Calculated properties

formula  symmetry  case  functional  theoretical smallest direct gap [eV]  expt.
Hg2 Se1 Te1(11-20) slab  P3m1, trigonal  d$_{slab}$ = 9.1 Å  WC  0.847  -
O2 Si1  -  film, in (001) orientation,, ≈8 Å thick, Si → Sn substitution at the outermost Si sites  DFT-PBE  0.217  -
Bi1 Na1 S2(11-20) slab  R-3m, rhombohedral  d$_{slab}$ = 6.1 Å  DFT-HSE06  1.009  Bi1 Na1 S2 (alloy, Fm-3m): band gap = 1.4 eV (nanostructure, optical absorption)
Pb4 Se3 Sn1 Te2(11-20) slab  R3m, rhombohedral  d$_{slab}$ = 8.9 Å  HSEsol  1.488  -
Al1 In2 N3  Imm2, orthorhombic  -  DFT-PBEsol  0.540  -
cubic Ag$_2$O(111) slab  Pn-3m, cubic  d$_{slab}$ = 13.6 Å  DFT-r2SCAN  0.529  bulk Ag2O (Pn-3m): band gap = 1.4 eV (direct, approximate)
C2 Hf1 Si1(11-20) slab  R3m, rhombohedral  d$_{slab}$ = 9.9 Å  DFT-PBE  0.904  -
monoclinic ZrO2  P21/c  (010) surface, 10.4 Å film  DFT-PBE  1.947  bulk ZrO2 (monoclinic, P21/c): smallest direct gap = 5.3 eV (electron energy loss spectroscopy)